Calculated properties

Li5CoO4 (space group Aea2) was studied in r²SCAN+U, where its G equals 54 GPa and its modulus of elasticity equals 134 GPa.
BeTaB (space group P6̄m2) was studied in DFT (r2SCAN), where its G equals 239 GPa and its modulus of elasticity equals 546 GPa.
Ga₃Pd₄Co (space group Pbam) was studied in DFT (r2SCAN), where its G equals 51 GPa and its modulus of elasticity equals 138 GPa.
Be₈Ni₁₄Mn₃Si₃ (space group P4/nmm) was studied in DFT (r2SCAN), where its G equals 86 GPa and its modulus of elasticity equals 225 GPa.
Within DFT (r2SCAN), Ni₂Ca (space group P6/mmm) is found to have a G of 38 GPa and a modulus of elasticity of 98 GPa.
alpha-magnesium bismuthide was studied in r²SCAN+rVV10, where its G equals 19 GPa and its modulus of elasticity equals 49 GPa. Experimentally, it has a shear modulus of 13.4 GPa (resonant ultrasound spectroscopy) and a Young's modulus of 36 GPa (by resonant ultrasound spectroscopy).
NiV2O4 (space group Imma) was studied in r²SCAN+U, where its G equals 60 GPa and its modulus of elasticity equals 161 GPa.
Within r²SCAN+U, OsRuTiO₆ (space group P4₂nm) is found to have a G of 97 GPa and a modulus of elasticity of 259 GPa.
kotulskite (palladium monotelluride) was studied in DFT (r2SCAN), where its G equals 20 GPa and its modulus of elasticity equals 56 GPa.
Within r²SCAN+U, WB₂O₅ (space group P2₁/c) is found to have a G of 146 GPa and a modulus of elasticity of 366 GPa.
Within DFT (r2SCAN), Fe₆MoTa₂ (space group I4₁/amd) is found to have a G of 111 GPa and a modulus of elasticity of 279 GPa.
Within DFT (r2SCAN), W₂Ti₃B₄C₃ (space group P6̄m2) is found to have a G of 242.7 GPa and a modulus of elasticity of 571 GPa.
Within DFT (r2SCAN), Hf₃In₄O₁₂ (space group R3) is found to have a G of 76 GPa and a modulus of elasticity of 202 GPa.
Sc₃Ge (space group Cmcm) was studied in DFT (r2SCAN), where its G equals 48 GPa and its modulus of elasticity equals 117 GPa.
GeS₂ (germanium disulfide) (space group Cc) was studied in r²SCAN+rVV10, where its G equals 11 GPa and its modulus of elasticity equals 27 GPa. In experiments on GeS2 (amorphous), the shear modulus is 8.9 GPa and the Young's modulus is 20 GPa.
Within r²SCAN+rVV10, InCsTe₂ (space group I4/mcm) is found to have a G of 12 GPa and a modulus of elasticity of 29 GPa.
Within DFT (r2SCAN), CuCo2Se2 (space group P-4m2) is found to have a G of 21 GPa and a modulus of elasticity of 57 GPa.
Within r²SCAN+rVV10, B2O3 (space group P1) is found to have a G of 9 GPa and a modulus of elasticity of 20 GPa. Measurements on B2O3 (amorphous) find a shear modulus of 7 GPa and a Young's modulus of 17 GPa.
Within DFT (r2SCAN), PtGd₃Sr₆Ba₃NaTe₁₂ (space group P1) is found to have a G of 15 GPa and a modulus of elasticity of 39 GPa.
Within DFT (r2SCAN), Al₂PtFe (space group Fm3̄m) is found to have a G of 87 GPa and a modulus of elasticity of 221 GPa.
Within DFT (r2SCAN), Ni₄Al₆O₁₈B (space group Pm) is found to have a G of 107 GPa and a modulus of elasticity of 269 GPa.
Within DFT (r2SCAN), Y3SnAs2 (space group P-3m1) is found to have a G of 43 GPa and a modulus of elasticity of 107 GPa.
ordered CdTe₀.₈₇₅Se₀.₁₂₅ (space group F4̄3m) was studied in r²SCAN+rVV10, where its G equals 14 GPa and its modulus of elasticity equals 37 GPa.
Within r²SCAN+U, CrAl₃O₆ (space group R3) is found to have a G of 152 GPa and a modulus of elasticity of 379 GPa.
Nb₂₀Mn₂O₁₇ (space group I4/mmm) was studied in DFT (r2SCAN), where its G equals 126 GPa and its modulus of elasticity equals 318 GPa.
Li2Sc2TiGa2H4 (space group I4/mmm) was studied in DFT (r2SCAN), where its G equals 49 GPa and its modulus of elasticity equals 115 GPa.
Within DFT-PBEsol, IrCr₈C₇ (space group P6̄m2) is found to have a G of 252 GPa and a modulus of elasticity of 613 GPa.
Within r²SCAN+U, FeF₄ (iron tetrafluoride) (space group I4₁/amd) is found to have a G of 39 GPa and a modulus of elasticity of 97 GPa.
Within DFT (r2SCAN), Be₄W₃B₄ (space group Immm) is found to have a G of 197 GPa and a modulus of elasticity of 475 GPa.
Within r²SCAN+U+rVV10, MoBr4Cl (space group P-1) is found to have a G of 8 GPa and a modulus of elasticity of 21 GPa.
Nb₂Gd₂O₇ (space group Fd3̄m) was studied in DFT (r2SCAN), where its G equals 87 GPa and its modulus of elasticity equals 227 GPa.
AlZnAu₄Sc₂ (space group Pmma) was studied in DFT (r2SCAN), where its G equals 55.6 GPa and its modulus of elasticity equals 146 GPa.